compound, space group, case, measured, functional, result
C, Fd-3m, -1.2% biaxial strain in the (110) plane, "unstrained C (Fd-3m): volume = 5.67 Å³/atom (323 K, diffraction)", AIREBO (force field), average volume per atom 5 Å^3/atom
HfRuRhIn, F-43m, -, -, r²SCAN, average volume per atom 17 Å^3/atom
BaIn2AgZn, I4mm, -, -, AM05, electronic DOS in a window of about ±0.2 eV centered on the Fermi energy 0.532 states/eV per atom
Nb2CuCS2, P3m1, biaxially strained by -1.5% in the (11-20) plane, -, HSE, calculated energy gap 0.0 eV
Ca2HfZrSbP3, Pm, 1 GPa, -, r²SCAN, electronic DOS in a window of about ±0.2 eV centered on the Fermi energy 0.141 states/eV per atom
AuNiTe2, R-3m, same cell size and shape as AgNiTe2, -, GGA-PBEsol, basal-plane resistivity scaling figure of merit (ρ_0λ) 8.101 10⁻¹⁶ Ω m²; c-axis resistivity–mean free path product 12.03 10⁻¹⁶ Ω m²
WRu3Co2, P-6m2, -, -, r²SCAN, calculated energy gap 0.0 eV
Mo3Se4TeS, Cm, -, -, rVV10, enthalpy of formation -0.4 eV per atom